DFT results

* glaserite-type Cr2K3NaO8, uniaxially strained by -1% along [0001]: SevenNet-l3i5 (machine-learned potential) average volume per atom 16.7 Å³/atom [expt.: unstrained Cr2K3NaO8 (P-3m1): volume 15.97 Å³/atom (diffraction)]
* ordered Sn0.125Ge0.75Si0.125 (space group P3m1, trigonal): GFN1-xTB (tight binding) average volume per atom 25.0 Å³/atom
* zinc-blende InP (space group F-43m), +1.2% biaxial strain in the (110) plane: Vashishta (force field) average volume per atom 25.6 Å³/atom [expt.: unstrained InP (F-43m): volume 25.03 Å³/atom (diffraction)]
* Ge2SbV (space group R3m, rhombohedral), (0001)-plane biaxial strain: +2.4%: DFT (PBEsol) average volume per atom 19.8 Å³/atom
* AgO5SeV (space group Pbcm, orthorhombic), (100)-plane biaxial strain: -1.5%: MACE-MPA-0 (machine-learned potential) average volume per atom 14.8 Å³/atom
* AlB3P4 (space group Imm2, orthorhombic): GFN1-xTB (tight binding) average volume per atom 18.8 Å³/atom
* ordered Ti0.5Zr0.5C (space group P63mc, hexagonal): PET-MAD-S 1.6 (machine-learned potential) average volume per atom 13.3 Å³/atom
* Al2BiLuO6 (space group P4/mmm, tetragonal): DFT (PBE) average volume per atom 10.6 Å³/atom
* Au2Hf (space group I4/mmm, tetragonal): DFT (PBE) average volume per atom 18.6 Å³/atom
* ordered In0.75Ga0.25N (space group P3m1, trigonal): DFT (PBEsol) average volume per atom 14.5 Å³/atom
* simple cubic antimony: PBE+D3(BJ) average volume per atom 29.3 Å³/atom [expt.: volume 31.55 Å³/atom (diffraction)]
* nickel (space group I4/mmm, tetragonal): WC average volume per atom 10.3 Å³/atom [expt.: Ni (Fm-3m): volume 10.94 Å³/atom (diffraction)]
* Au2Ba (space group P6/mmm, hexagonal): TPSS average volume per atom 27.9 Å³/atom [expt.: volume 27.44 Å³/atom (diffraction)]
* L12 Pt3Ti (space group Pm-3m, cubic): MACE-MPA-0 (machine-learned potential) average volume per atom 15.3 Å³/atom [expt.: volume 14.80 Å³/atom (diffraction)]
* CMgSeSi (space group R3m, rhombohedral): DFT-LDA average volume per atom 18.2 Å³/atom
* BN2Sc (space group Cm, monoclinic), at a pressure of 12 GPa: rev-vdW-DF2 average volume per atom 9.1 Å³/atom
* IGZO (space group R3m, rhombohedral), uniaxially strained by -0.5% along [11-20]: SevenNet-l3i5 (machine-learned potential) average volume per atom 12.1 Å³/atom
* ellisite (AsS3Tl3) (space group R3m, rhombohedral), at a pressure of 6 GPa: r2SCAN meta-GGA average volume per atom 23.4 Å³/atom [expt.: AsS3Tl3 (R3m) at ambient pressure: volume 26.41 Å³/atom (diffraction)]
* Co9NbTaTi (space group P4mm, tetragonal): PET-OMat-S (machine-learned potential) average volume per atom 11.8 Å³/atom
* Cu4GaIn3O8 (space group P2/m, monoclinic), at a pressure of 12 GPa: DFT (PBEsol) average volume per atom 12.0 Å³/atom
* Al2CdMgSc4 (space group R-3m, rhombohedral), (10-10)-plane biaxial strain: -3%: DFT-LDA average volume per atom 18.7 Å³/atom
* O5SSn2 (space group C2/m, monoclinic): MACE-MPA-0 (machine-learned potential) average volume per atom 15.7 Å³/atom
* CNb2Si (space group Pmmn, orthorhombic), at a pressure of 4 GPa: DFT (PBE) average volume per atom 14.0 Å³/atom
* GaGeSbTe4 (space group I-4m2): DFT-LDA average volume per atom 27.9 Å³/atom
* B2 TiRu (space group Pm-3m): DFT (PBEsol) average volume per atom 14.1 Å³/atom [expt.: volume 14.47 Å³/atom (diffraction)]
* ClGa2Sb (space group P-6m2, hexagonal): DFT-LDA average volume per atom 25.8 Å³/atom
* GdTlZn (space group P63/mmc, hexagonal), (0001)-plane biaxial strain: -0.8%: DFT (PBEsol) average volume per atom 22.4 Å³/atom
* Hf2N4NbTi (space group Pmn21, orthorhombic), (001)-plane biaxial strain: +2%: rSCAN average volume per atom 11.1 Å³/atom
* Br2Cd3Cl2F2 (space group Fmmm, orthorhombic): DFT (PBEsol) average volume per atom 28.1 Å³/atom
* CsF2Tl (space group P4/mmm, tetragonal): PET-OMat-S (machine-learned potential) average volume per atom 25.8 Å³/atom
* ordered InSe0.5S0.5 (space group P-6m2, hexagonal): PET-MAD-S 1.6+D3(BJ) (machine-learned potential) average volume per atom 27.9 Å³/atom
* Ni2Pd (space group Immm, orthorhombic), uniaxially strained by +1.5% along [001]: MEAM (force field) average volume per atom 12.5 Å³/atom